Computed values

According to DFT (r2SCAN), spinel ZnGa$_{2}$O$_{4}$ has an elastic shear modulus of 87 GPa and an E-modulus of 228 GPa. When ZnGa2O4 (Fd-3m) is measured, the Young's modulus is 227 GPa (polycrystal).

At the DFT (r2SCAN) level, Mg$_{3}$Ga$_{2}$Te$_{4}$O$_{18}$(01$\bar{1}$5) surface (space group R32, rhombohedral) (remark: may be polar) shows a surface energy γ of 1.10 J/m².

According to r2SCAN+rVV10, NaSn$_{2}$Sb$_{2}$ (space group R$\bar{3}$m, rhombohedral) has a cell volume per atom of 30.3 Å^3/atom.

According to DFT (r2SCAN), PtAlSi (space group P4/nmm) has a mass density of 8.48 g/cc, an atomization energy per atom of 5.40 eV per atom and a N(E$_{F}$) of 0.323 per eV per atom.

At the DFT (r2SCAN) level, KPd$_{4}$Se$_{2}$F$_{4}$ (space group P$\bar{4}$2m, tetragonal) shows a formation energy of -1.26 eV per atom.

According to r2SCAN+rVV10, KYSiS4 (space group P21) has an elastic shear modulus of 18 GPa and an E-modulus of 46 GPa.

According to r2SCAN+D4, Al2Te3 (space group C2/m) has a cell volume per atom of 33.8 Å^3/atom.

At the DFT (r2SCAN) level, LiAgAu$_{2}$Ti$_{2}$O$_{6}$ (space group C2, monoclinic) shows a formation energy of -2.03 eV per atom.

At the r2SCAN, harmonic level, alpha-MnAs (space group P63/mmc) shows a lowest zone-centre optical mode frequency calculated with r2SCAN (negative if imaginary) of 142 cm^-1, a highest Γ-point phonon frequency without LO-TO splitting (r2SCAN) of 269 cm^-1, a lowest phonon frequency at cell-doubling wave vectors from r2SCAN (negative values denote imaginary modes) of 78 cm^-1, a softest unstable phonon frequency calculated with the r2SCAN functional (negative, or 0 if there is none) of 0 cm^-1, a r²SCAN maximum phonon frequency ω$_{max}$ of 269 cm^-1 and a r2SCAN phonon frequency averaged over all modes of 163 cm^-1.

According to hybrid DFT (HSE06), Pb$_{2}$O$_{3}$ (space group P2$_{1}$/c, monoclinic) has a calculated VBM–CBM gap of 1.85 eV.

According to DFT (r2SCAN), ScHf2PtGeSi (space group Cmcm) has a bulk modulus K of 142 GPa.

At the PET-MAD, on structures that it relaxed and DFT didn't level, ScV$_{3}$O$_{9}$(10$\bar{1}$) surface (space group C2/m, monoclinic) (remark: on (10−1), nearest to O) shows an activation energy for dissociative chemisorption of CH$_{4}$(g) (ML potential energies and geometries) of 1.34 eV, an energy barrier for CH$_{4}$(ads) dissociation from a machine learning force field (MLFF), with structures optimised by the same model of 1.66 eV, a transition-state energy E$_{TS}$ for dissociative adsorption of CH$_{4}$ (ML force field for both relaxation and energies) of 1.34 eV and a MLIP energy of adjacent coadsorbed CH$_{4}$ fragments (MLIP-relaxed structures) of 1.33 eV.